DFT results

formula  symmetry  case  method  remark  result  observed
CaWO3  Imma, #74  -  SevenNet-0 (machine-learned potential)  -  K0 150 GPa  -
ZrSiGe2  Pmm2, #25  -  DFT-PBEsol  without LO-TO splitting  highest Γ-point phonon frequency 366 1/cm  -
Zr2N2Te  P-3m1, #164  +1.5% uniaxial deformation along [11-20], cell otherwise fixed  DFT-HSE06  -  theoretical bandgap energy 0.0 eV  -
In8Al  I4/mmm, #139  -  rev-vdW-DF2  -  theoretical bandgap energy 0.0 eV  -
tetragonal SrSnO3  I4/mcm, #140  biaxially strained by +3% in the (001) plane, cell otherwise fixed  N12  -  conduction-band effective mass 0.29 m_0  -
Sn2SbTe2Se  Pm, #6  -  LAK  doubtful: it includes the strain energy of another functional's geometry  heat of formation -0.1 eV per atom  -
WTi2Mo2C5  R3m, #160  (0001) plane strained biaxially by -2.4%  MS0  -  N(E) within ~0.2 eV of EF 0.410 states/eV per atom  -
MgGeO3  R32, #155  -  DFT-r2SCAN  -  C33 386.9 GPa; C44 109.4 GPa; Voigt-Reuss-Hill Poisson ratio ν_VRH 0.260; longitudinal acoustic velocity (polycrystalline average) 8.311 km s⁻¹; polycrystalline shear wave velocity 4.731 km s⁻¹; Debye temperature derived from elastic moduli 736.7 K  MgGeO3 (ilmenite structure, R-3): longitudinal speed of sound 7.97 km/s (polycrystal), transverse speed of sound 4.21 km/s (polycrystal)
Sr2MgSe3  P-3m1  on the lattice of Sr2MgS3  TASK  -  theoretical direct band gap 4.151 eV  -
ZrMoNi2Ge4  P4mm, #99  -  DFT-r2SCAN  -  mean atomic volume 15 Å^3/atom  -
ZnSe  R3m, #160  -  DFT-HSE06  -  theoretical direct band gap 2.461 eV  ZnSe (F-43m): band gap 2.8 eV (bulk)
AgCr4MnSe8  F-43m, #216  (001) plane strained biaxially by -2.4%  v2-sregTM  -  N(E) within ~0.4 eV of EF 0.245 states/eV per atom; spin polarisation in the vicinity of the Fermi level 86.28 %; largest local spin magnetic moment μ_spin 4.073 μ_B  -
Ag3Hg2F7  I4/mmm  at 16 GPa  DFT-r2SCAN  -  a-axis lattice constant 4.157 Å; length of lattice vector c 18.30 Å; calculated density 9.008 g/cm³; mean nearest-neighbour (NN) spacing 2.180 Å; mean distance d_avg of the 6 nearest atoms from the Hg site 2.222 Å  -
ZrSeTe  C2/m  -0.8% uniaxial strain along [010]  r2SCAN+D3(BJ)  -  maximum distance from Zr to its first-shell neighbors 2.913 Å; mean lateral strain ε_lat 0.150 %  -
SrCa3MgIn3  R3m, #160  R3m site ordering, fraction of unlike pairs = 25%  DFT-HSE06  -  theoretical bandgap energy 0.0 eV  -
W2TiVO8  Cmmm, #65  -  DFT-PBEsol  not the ground state; doubtful  mean atomic volume 11 Å^3/atom  -
TlUF6  R-3  -  HISS  -  net spin moment 0.1 μ_B/atom  -
ordered Mg0.25Hg0.75S0.5Se0.5  R3m, #160  biaxially strained by +2% in the (0001) plane, cell otherwise fixed  DFT-r2SCAN  -  elastic strain energy 7.838 meV per atom; average of the two in-plane principal stresses (tension taken as positive) 2.277 GPa  -
tetragonal WO3  P4/ncc, #130  +0.75% [001] uniaxial strain  TPSSh  -  theoretical bandgap energy 1.8 eV  unstrained WO3 (phase not stated): band gap 2.8 eV (indirect, approximate)
β-Be3N2  -  (0001) plane strained biaxially by -1.5%  DD-r2SCANH  -  theoretical bandgap energy 5.5 eV  Be3N2 (Ia-3): band gap 3.8 eV (film, ellipsometry)
Fe2CoNiB4  Amm2, #38  (010) plane strained biaxially by +0.5%  DFT-r2SCAN  -  net spin moment 0.2 μ_B/atom  -
LiBa2PtO6  P4/mmm, #123  -  SevenNet-0 (machine-learned potential)  without LO-TO splitting  highest Γ-point phonon frequency 603 1/cm  -
Pb2MgS3  I4/mmm  on the lattice of Pb2CdS3  DFT-r2SCAN  -  theoretical bandgap energy 1.6 eV  -
Sr3MoO6  C2/m  -2.25% uniaxial strain along [010]  DFT-r2SCAN  -  elastic strain energy 3.164 meV per atom; longitudinal stress in uniaxial tension (+) or compression (−) -2.912 GPa  -